{"compound": "F2LuSe2Y", "space_group": "R-3m", "system": "under biaxial strain of -0.8% in the (0001) plane", "method": "PBE", "remark": "without LO-TO splitting", "maximum zone-center phonon frequency (no LO-TO splitting) [1/cm]": 419}
{"compound": "WZ InP", "method": "GFN1-xTB (tight binding)", "remark": "without LO-TO splitting", "maximum zone-center phonon frequency (no LO-TO splitting) [1/cm]": 336, "experiment": "InP (F-43m): highest zone-centre phonon 304 cm⁻¹ (at room temperature, by Raman scattering, on a single crystal)"}
{"compound": "O5SbTa", "space_group": "I4mm", "method": "PET-OMat-S (machine-learned potential)", "remark": "without LO-TO splitting", "maximum zone-center phonon frequency (no LO-TO splitting) [1/cm]": 986}
{"compound": "ordered Ta0.5Nb0.5N", "space_group": "P3m1", "method": "MACE-MPA-0 (machine-learned potential)", "remark": "without LO-TO splitting", "maximum zone-center phonon frequency (no LO-TO splitting) [1/cm]": 480}
{"compound": "AlCa2O6Ta", "space_group": "P4/mmm", "method": "SevenNet-l3i5 (machine-learned potential)", "remark": "without LO-TO splitting", "maximum zone-center phonon frequency (no LO-TO splitting) [1/cm]": 789}
{"compound": "ordered Si0.5Ge0.25Sn0.25", "space_group": "P-4m2", "system": "under biaxial strain of -0.5% in the (110) plane", "method": "PET-MAD-S 1.6 (machine-learned potential)", "remark": "without LO-TO splitting", "maximum zone-center phonon frequency (no LO-TO splitting) [1/cm]": 379}
{"compound": "AgP2", "space_group": "P21/c", "system": "sheared by +1.5% between the [001] and [010] axes", "method": "SevenNet-0 (machine-learned potential)", "remark": "without LO-TO splitting", "maximum zone-center phonon frequency (no LO-TO splitting) [1/cm]": 345}
{"compound": "TiTaSi2", "space_group": "Pmmm", "method": "PBE", "remark": "without LO-TO splitting", "maximum zone-center phonon frequency (no LO-TO splitting) [1/cm]": 391}
{"compound": "InAlPAs", "space_group": "R3m", "system": "+3% biaxial strain in the (0001) plane", "method": "GFN1-xTB (tight binding)", "remark": "without LO-TO splitting", "maximum zone-center phonon frequency (no LO-TO splitting) [1/cm]": 330}
{"compound": "AsNb", "space_group": "I41md", "system": "(001) biaxial strain, ε_∥ = +2.4%, ε_⊥ = 0", "method": "CHGNet 0.3.0 (machine-learned potential)", "remark": "without LO-TO splitting", "maximum zone-center phonon frequency (no LO-TO splitting) [1/cm]": 143, "experiment": "unstrained AsNb (body-centred tetragonal, non-centrosymmetric (C4v), I41md): highest zone-centre phonon 275 cm⁻¹ (single crystal, 300 K, Raman spectroscopy)"}
{"compound": "COTiZn", "space_group": "R3m", "system": "(10-10) biaxial strain, ε_∥ = +1.5%, ε_⊥ = 0", "method": "PET-OMat-S (machine-learned potential)", "remark": "without LO-TO splitting", "maximum zone-center phonon frequency (no LO-TO splitting) [1/cm]": 721}
{"compound": "Al5As3GaN3", "space_group": "P3m1", "method": "PET-OMat-S (machine-learned potential)", "remark": "without LO-TO splitting", "maximum zone-center phonon frequency (no LO-TO splitting) [1/cm]": 647}
{"compound": "La6AlSb", "space_group": "P4/mmm", "method": "PET-OMat-S (machine-learned potential)", "remark": "without LO-TO splitting", "maximum zone-center phonon frequency (no LO-TO splitting) [1/cm]": 166}
{"compound": "Sb2SnZn", "space_group": "I-42d", "system": "+1.6% [001] uniaxial strain", "method": "PET-MAD-S 1.6 (machine-learned potential)", "remark": "without LO-TO splitting", "maximum zone-center phonon frequency (no LO-TO splitting) [1/cm]": 204}
{"compound": "ordered InP0.5As0.5", "space_group": "R3m", "method": "SevenNet-l3i5 (machine-learned potential)", "remark": "without LO-TO splitting", "maximum zone-center phonon frequency (no LO-TO splitting) [1/cm]": 314}
{"compound": "CuInNa2P2", "space_group": "P-4m2", "method": "PBE", "remark": "without LO-TO splitting", "maximum zone-center phonon frequency (no LO-TO splitting) [1/cm]": 279}